First-principles data

PBE0 gives Mg$_3$ZnS$_4$ (P-43m) an electronic band gap at the PBE0 level of 4.78 eV.
r2SCAN meta-GGA predicts that NaPO$_3$ (P-1) has a magnetization M of 0.0 μB per atom.
r2SCAN+D4 gives SO2 (Aea2) an average volume per atom of 17 Å³ per atom. Measurements on SO2 (Aea2) find a volume of 18.45 Å³/atom (143 K, diffraction).
HSE06 hybrid DFT gives ZnIn$_2$SnP$_4$ (I-42m) a calculated direct gap E$_g$^dir of 1.46 eV and a calculated energy gap including spin-orbit interaction of 1.43 eV.